Simulation summary

Task: estimate the mTASK result for BaAu2PbTe4 [I222, orthorhombic].
Answer: calculated energy band gap 0.00 eV

Q: What does rVV10 give for SnGeBi2Te5 [R3m]?
A: The E_f is -0.19 eV/atom.

Q: What does DFT (PBEsol) give for NaRb2TeF [P4/mmm, tetragonal]?
A: The conduction-band effective mass is 0.25 mₑ.

Q: What does DFT (PBEsol) give for Mg2Cd3SSe4 [R3m, rhombohedral] ((0001) biaxial strain, ε = -0.75%)?
A: The ΔE vs. the undeformed cell is 0.818 meV per atom and the average in-plane stress (tensile positive) is -0.660 GPa.

Q: What does DFT (PBEsol) give for Mg2CuInS4 [I-42m, tetragonal] (remark: without LO-TO splitting)?
A: The highest-frequency Γ mode without LO–TO splitting is 352 cm^-1.

Task: estimate the r2SCAN+rVV10 result for zirconium triselenide (ZrSe3) [P2_1/m, monoclinic] (uniaxial strain ε = -2% along [010]).
Answer: calculated energy band gap 0.43 eV
As measured, unstrained ZrSe3 (ZrSe3 type, P21/m) has an optical gap of 1.25 eV.

Q: What does MACE-MPA-0 (machine-learned potential) give for V2TiMoSi4 [Pmm2, orthorhombic] (remark: without LO-TO splitting)?
A: The highest-frequency Γ mode without LO–TO splitting is 269 cm^-1.

Q: What does revM11 give for wurtzite boron nitride?
A: The calculated smallest direct gap is 15.56 eV.
As measured, BN (hexagonal (layered), P63/mmc) has a smallest direct gap of 6.42 eV (film, 300 K, photocurrent excitation spectroscopy).

Q: What does optB88-vdW give for LaCuAl3 [I4mm, tetragonal]?
A: The volume per atom is 19.8 Å³/atom.

Q: What does r2SCANh+SOC give for HfZrGe2O8 [Cm, monoclinic] (under 20 GPa)?
A: The volume per atom is 11.1 Å³/atom.

Task: estimate the PET-MAD-S 1.6+D3(BJ) (machine-learned potential) result for Hg2AsI2 [P-1, triclinic] (under 2 GPa).
Answer: wavenumber of the lowest-lying optical phonon at the Brillouin zone centre (negative if imaginary) 29.38 cm^-1

Q: What does SevenNet-0 (machine-learned potential) give for WNi2 [Immm, orthorhombic] ((001) biaxial strain, ε = -1%) (remark: without LO-TO splitting)?
A: The highest-frequency Γ mode without LO–TO splitting is 215 cm^-1.

Q: What does HSE06 hybrid DFT give for MoPt2Au [P4/mmm]?
A: The incompressibility is 230 GPa.

Task: estimate the r2SCAN+rVV10 result for Si2Se3 [R-3m, rhombohedral].
Answer: calculated density 4.711 g/cm^3, average nearest-neighbour interatomic distance 2.511 Å, unit cell dimension a 3.607 Å, lattice constant c 27.50 Å and ⟨dNN⟩ (Si site, 6-fold coordination) 2.559 Å

Task: estimate the r2SCAN meta-GGA result for Ru2GeSn [P4/mmm, tetragonal].
Answer: phonon-induced electrical resistivity parallel to the basal plane at room temperature 9.601 μΩ cm, ρph(300 K) along c 12.49 μΩ cm, total EPC strength λ 0.259 and mean free path of electrons at room temperature 20.65 nm

Q: What does PBE0 give for Pt2P3N [P21] (-4.5% uniaxial strain along [010], other dimensions held)?
A: The calculated smallest direct gap is 2.090 eV.

Q: What does PET-OMAD-S+D3(BJ) (machine-learned potential) give for beryllium selenide (BeSe) [P4/nmm, tetragonal] (uniaxial strain ε = -0.5% along [100]) (remark: without LO-TO splitting)?
A: The highest-frequency Γ mode without LO–TO splitting is 623 cm^-1.
Experiment gives BeSe (F-43m) a highest zone-centre phonon of 501 cm⁻¹ (film, Raman scattering).

Q: What does DFT (PBEsol) give for La2Ni2AsP [Amm2, orthorhombic]?
A: The density of states within about 0.4 eV of the Fermi energy is 0.553 states/eV per atom.

Q: What does HSE06+BSE give for KB2NbO6 [R-3, rhombohedral]?
A: The electron–hole binding energy of the lowest direct excitonic state is 1.314 eV, the lowest bright exciton energy is 3.524 eV and the refractive index at λ = 589 nm from the Bethe–Salpeter equation is 1.974.

Task: estimate the SevenNet-l3i5 (machine-learned potential) result for HfTiNbC3 [I4mm].
Answer: wavenumber of the lowest-lying optical phonon at the Brillouin zone centre (negative if imaginary) 139.9 cm^-1

Task: estimate the DFT (PBEsol) result for CdAg [R-3m].
Answer: calculated energy band gap 0.00 eV
Experiment gives CdAg (Pm-3m) a band gap of 0 eV (metallic, no gap).

Q: What does DFT (PBEsol) give for Y4Hf3ZrP4 [C2/m, monoclinic]?
A: The incompressibility is 109 GPa.

Q: What does DFT (PBEsol) give for Ag2HgGeS2Se2 [Fmm2, orthorhombic]?
A: The GH is 15.80 GPa, the modulus of elasticity (Hill average) is 43.59 GPa, the isotropic Poisson ratio (VRH) is 0.379, the longitudinal acoustic velocity (polycrystalline average) is 3.637 km/s, the speed of sound (shear waves, polycrystal) is 1.606 km/s and the Debye temperature from elastic constants is 186.9 K.

Task: estimate the PBEsol+DMFT result for Y2Co2Cu [Immm, orthorhombic] (fixed Y2Ir2Cu cell).
Answer: largest long-lived d-shell local moment in the paramagnetic state 0.371 Bohr magnetons, maximum instantaneous local moment of a d shell 1.471 Bohr magnetons and m*/m_band 1.536

Task: estimate the MACE-MPA-0 (machine-learned potential) result for cobalt monoboride (CoB) [Pnma, orthorhombic].
Answer: volume per atom 7.8 Å³/atom
As measured, it has a volume of 7.86 Å³/atom (diffraction).

Task: estimate the DFT (PBEsol) result for Mg4Rh2SnGe [P-6m2, hexagonal].
Answer: volume per atom 18.1 Å³/atom

Q: What does r2SCAN meta-GGA give for SrHgSi [P6_3/mmc, hexagonal] (uniaxial strain ε = +2.4% along [0001])?
A: The volume per atom is 26.6 Å³/atom.

Q: What does SevenNet-0 (machine-learned potential) give for AgNaSn2Br6 [R3] (on the lattice of AgNaSn2Cl6) (remark: without LO-TO splitting)?
A: The highest-frequency Γ mode without LO–TO splitting is 175 cm^-1.

Task: estimate the DD-RSH-CAM result for lithium boron nitride (Li3BN2) [P4_2/mnm, tetragonal].
Answer: calculated smallest direct gap 6.266 eV

Task: estimate the optB88-vdW result for In2PtAg [P4/mmm, tetragonal].
Answer: volume per atom 19.6 Å³/atom

Q: What does BEEF-vdW give for La2Ru2Zn [Immm, orthorhombic]?
A: The density of states within about 0.2 eV of the Fermi energy is 0.605 states/eV per atom.

Task: estimate the HISS result for RhPb2 [I4/mcm, tetragonal] (fixed RhSn2 cell) (remark: without LO-TO splitting).
Answer: highest-frequency Γ mode without LO–TO splitting 246 cm^-1